DFT results

Q: What does GGA-PBE give for the Al(Si) defect in stishovite (silica) [P42/mnm, #136] (1 out of 8)?
A: The substitution energy is 0.8 eV.

Task: estimate the HSE result for the (11-20) surface plane of ZnHgSeTe [R3m, #160] (d_slab = 8.8 Å).
Answer: calculated smallest direct gap 1.764 eV

Task: estimate the rev-vdW-DF2 result for a freestanding sheet of SnGeS2Se2 [Pm, #6] (1-layer) (remark: doubtful).
Answer: electron affinity 5.9 eV

Q: What does GGA-PBE give for the (11-20) surface plane of AlGaO3 [R3c, #161] (d_slab = 4.9 Å)?
A: The ionization potential is 6.8 eV.

Q: What does r²SCAN give for WVTi3Si3 [P6322, #182]?
A: The volume is 15 Å³/atom.

Task: estimate the GGA-PBEsol result for GaInAl2O6 [R3, #146] (remark: doubtful).
Answer: hole mass (harmonic mean over directions) 1.672 m_e

Task: estimate the GGA-PBE result for the (101) surface of La2BiO2 [I4/mmm] (7.7 Å film).
Answer: surface energy 0.8 J/m2

Q: What does DFT-LDA give for a neutral N vacancy in MoN [P63/mmc] (32-atom cell, Mo-rich)?
A: The formation energy is 0.5 eV.

Task: estimate the AM05 result for AlGa2In2As5 [R3m, #160].
Answer: calculated band gap 0.2 eV

Task: estimate the r²SCAN result for Mo3W2S3Se7 [Cm, #8] (remark: doubtful: it includes the strain energy of another functional's geometry).
Answer: formation energy -0.8 eV/atom

Q: What does HSE06@PBE give for the (11-20) surface plane of ferroelectric lithium niobate (d_slab = 10.4 Å)?
A: The electron affinity is 2.8 eV.
When LiNbO3 (R3c) is measured, the electron affinity is 1.5 eV.

Q: What does HSE06@PBE give for the (1 0 0) surface plane of alpha-PbO2-type tin dioxide [Pbcn, #60] (d_slab = 9.6 Å)?
A: The calculated band gap is 2.5 eV.
Experimentally, SnO2 (Pbcn) has a band gap of 3.79 eV (film, (100) face, optical transmittance).

Q: What does PET-OMat-S (machine-learned potential) give for NiRh3Cu2Al2 [Fmm2]?
A: The formation energy is -0.3 eV/atom.

Task: estimate the GLLB-SC result for a freestanding sheet of W2SSe3 [P21/m, #11] (2-layer slab) (remark: doubtful).
Answer: hole mass (harmonic mean over directions) 0.435 m_e

Q: What does PBE+D3(BJ) give for the Cl(Br) defect (next to 3 Pb) in SnPb2Br2I4 [P3m1, #156] (1 out of 8)?
A: The calculated widest gap near the Fermi level is 2.062 eV and the calculated gap between filled and empty levels is 2.062 eV.

Q: What does GGA-PBEsol give for the (11-20) surface plane of Sn2KAsBr2 [P-6m2, #187] (d_slab = 6.3 Å)?
A: The ionization potential is 4.4 eV.